{"compound": "ordered Cd0.8Mg0.2Se", "space_group": "I-4m2", "method": "DFT (r2SCAN)", "atomic volume [Å³/atom]": 28.3}
{"compound": "Ta2O5", "space_group": "Pmm2", "system": "uniaxial strain ∥ [100]: -0.5%", "observed": "unstrained Ta2O5 (Pmmm): volume = 12.73 Å³/atom (diffraction)", "method": "DFT-PBE", "atomic volume [Å³/atom]": 12.7}
{"compound": "Hf2TaNi2Si3", "space_group": "Cm", "system": "-0.8% (001) biaxial strain", "method": "DFT-PBEsol", "atomic volume [Å³/atom]": 14.3}
{"compound": "RuCoNi2Si8", "space_group": "P4mm", "method": "DFT-PBEsol", "atomic volume [Å³/atom]": 13.3}
{"compound": "W4Se5Te3", "space_group": "P3m1", "system": "-1.5% uniaxial strain along [1-100]", "method": "PET-OMat-S+D3(BJ) (machine-learned potential)", "atomic volume [Å³/atom]": 21.4}
{"compound": "AuInTe2", "space_group": "R3m", "method": "PET-OMat-S (machine-learned potential)", "atomic volume [Å³/atom]": 34.9}
{"compound": "FeCoCu", "space_group": "P3m1", "method": "MACE-MPA-0 (machine-learned potential)", "atomic volume [Å³/atom]": 11.7}
{"compound": "Na2NbNO6", "space_group": "R32", "system": "pressure: 2.5 GPa", "method": "DFT-PBEsol", "atomic volume [Å³/atom]": 13.1}